{"formula": "Ge6SiC5", "sg": "Cm, No. 8", "xc": "LAK", "computed band gap Eg [eV]": 0.00}
{"formula": "half-Heusler CoTiSb", "case": "under an applied pressure of 4 GPa", "xc": "r2SCAN meta-GGA", "unit cell dimension a [Å]": 5.805, "calculated density [g/cm³]": 7.761, "average nearest-neighbour interatomic distance [Å]": 2.514, "smallest first-neighbour distance of antimony [Å]": 2.514, "longest Sb bond length in the first coordination shell [Å]": 2.514, "relative volume variation [%]": -2.422, "measured": "CoTiSb (half-Heusler, MgAgAs type, F-43m) at ambient pressure: a = 5.882 Å (ceramic, 300 K, X-ray powder diffraction with Ge standard)"}
{"formula": "ferroelectric orthorhombic ZrO2", "case": "ε_biax = -0.5% in the (001) plane", "xc": "DFT-LDA", "volume per atom [Å³/atom]": 10.9, "measured": "unstrained ZrO2 (Pca21): volume = 11.28 Å³/atom (diffraction)"}
{"formula": "Cd4SSe2Te", "sg": "P3m1, No. 156", "case": "+1% (0001) biaxial strain, out-of-plane dimension fixed", "xc": "HSE06 hybrid DFT", "computed band gap Eg [eV]": 0.63}
{"formula": "MgHgSe2", "sg": "R3m, No. 160", "xc": "GGA-PBEsol", "computed minimum direct energy gap [eV]": 0.210}
{"formula": "NiPdCoFe", "sg": "Pmmm, No. 47", "case": "shear strain of +2.4% between the [001] and [100] directions", "xc": "EAM (force field)", "total energy per atom referenced to zero strain [meV atom⁻¹]": 1.850, "shearing stress [GPa]": 2.007}
{"formula": "alpha-Fe2O3", "sg": "R-3c, No. 167", "case": "FM state", "xc": "LAK", "magnetic moment per atom [μ_B/atom]": 2.00, "measured": "Fe2O3 (α (hematite), R-3c): saturation moment per atom = 0.002 μB (in a saturating field, along perpendicular to [111], weak ferromagnetic moment of canted antiferromagnet)"}
{"formula": "SnMg3Si2N6", "sg": "P31m, No. 157", "case": "ε_biax = +2% in the (11-20) plane", "xc": "GGA-PBE", "lattice constant c [Å]": 5.478, "calculated density [g/cm³]": 3.727, "average nearest-neighbour interatomic distance [Å]": 1.864, "smallest first-neighbour distance of tin [Å]": 2.014, "longest Sn bond length in the first coordination shell [Å]": 2.274, "(11-20) out-of-plane strain [%]": -1.217}
{"formula": "Th2AsO2I", "sg": "P4mm, No. 99", "xc": "DFT-LDA", "computed band gap Eg [eV]": 0.00}
{"formula": "Pt5TlPb", "sg": "P4/mmm", "xc": "PET-MAD-S 1.6 (machine-learned potential)", "volume per atom [Å³/atom]": 18.5}
{"formula": "Sn2Cr3Mo3", "sg": "R32, No. 155", "xc": "r2SCAN meta-GGA", "DOS within ~0.2 eV of EF [states/eV per atom]": 0.759}
{"formula": "GaInTe2", "sg": "I4/mcm, No. 140", "case": "ε_biax = +2.4% in the (001) plane", "xc": "GGA-PBE", "volume per atom [Å³/atom]": 32.9}
{"formula": "cubic NbC", "xc": "r2SCAN meta-GGA", "elastic stiffness c44 [GPa]": 178.7, "ν (Hill average)": 0.224, "isotropic aggregate VP [km s⁻¹]": 8.767, "vt (polycrystal) [km s⁻¹]": 5.231, "θD from elastic constants [K]": 769.2, "measured": "C44 = 150 GPa (rock salt, single crystal), Poisson's ratio = 0.22 (cubic, 293 K), Debye temperature = 761 K (calorimetric, per gram-atom basis, average or preferred value, low-temperature heat capacity)"}
{"formula": "TaBiBa2Se6", "sg": "Fm-3m, No. 225", "xc": "MACE-MPA-0 (machine-learned potential)", "formation energy per atom [eV per atom]": -1.02}
{"formula": "MnGaS2I", "sg": "P2/m", "case": "on the lattice of MnGaSe2I", "xc": "PBE+U", "largest atomic spin magnetic moment [μ_B]": 4.535}
{"formula": "ZrHf2SiSe8", "sg": "Amm2, No. 38", "case": "under an applied pressure of 1.5 GPa", "xc": "PBE+D3(BJ)", "volume per atom [Å³/atom]": 23.7}